Computed values

We ran MACE-MPA-0 (machine-learned potential) on Ge2STe (No. 160) and found that its average volume per atom is 24.7 Å^3/atom.
When MgZnO2 (Pmmn) is calculated with rigid-ion Morse (force field), the average volume per atom is 9.3 Å^3/atom.
When PdCuAg6 (No. 69) is calculated with PBEsol (remark: doubtful: it relaxed to a cell whose proportions differ from the given one's by over 8%), the average volume per atom is 15.7 Å^3/atom.
We ran r2SCAN on Pd2Ni2AgIn5 (No. 156) and found that its average volume per atom is 18.5 Å^3/atom.
When Pd2PtNi5 (No. 65) is calculated with EAM (force field), the average volume per atom is 12.3 Å^3/atom.
When Lu8O8H5F3 (No. 160) is calculated with r²SCAN+rVV10, the average volume per atom is 11.9 Å^3/atom.
When Cd3Zn2S3Se2 (No. 44) is calculated with PBEsol, the average volume per atom is 23.6 Å^3/atom.
We ran PBEsol on CoAuSn4 (No. 123) and found that its average volume per atom is 21.8 Å^3/atom.
When Mg2Pt5AsP (No. 99) is calculated with r2SCAN, the average volume per atom is 16.0 Å^3/atom.
When ScAgZn4 (No. 186) is calculated with r2SCAN, the average volume per atom is 15.8 Å^3/atom.
We ran SevenNet-0 (machine-learned potential) on Ca2MgS3 (Immm) and found that its average volume per atom is 21.6 Å^3/atom.
We ran r2SCAN on LaScZnIn (No. 131) and found that its average volume per atom is 25.3 Å^3/atom.
When GaSe (No. 8) is calculated with r²SCAN+D3(BJ), the average volume per atom is 24.5 Å^3/atom. When GaSe (P63/mmc) is measured, the volume is 24.24 Å³/atom (diffraction).
We ran HSE06 on CsTlCu2Cl4 (No. 23) and found that its average volume per atom is 33.1 Å^3/atom.
When HfMoSi (No. 189) is calculated with r2SCAN, the average volume per atom is 16.4 Å^3/atom.
We ran MACE-MPA-0 (machine-learned potential) on Pd4Ag5 (No. 139) and found that its average volume per atom is 16.7 Å^3/atom.
When Na2ZrTeO6 (No. 148) is calculated with r2SCAN, the average volume per atom is 12.0 Å^3/atom.
When SrCaIr4In4 (No. 65) is calculated with r2SCAN, the average volume per atom is 22.1 Å^3/atom.
When Pb2SnS3 (Immm) is calculated with LDA, the average volume per atom is 24.8 Å^3/atom.
We ran PET-OMat-S (machine-learned potential) on Zn2AlIn2MnS8 (C2/m) and found that its average volume per atom is 20.2 Å^3/atom.
When Au2AgZn (No. 123) is calculated with r2SCAN, the average volume per atom is 16.5 Å^3/atom.
When Fe4Pt3Pd2 (No. 12) is calculated with r2SCAN, the average volume per atom is 14.0 Å^3/atom.
We ran SevenNet-0 (machine-learned potential) on U4ReOsAl6 (No. 164) and found that its average volume per atom is 18.2 Å^3/atom.
We ran PBEsol on CuInTeS (No. 1) and found that its average volume per atom is 24.8 Å^3/atom.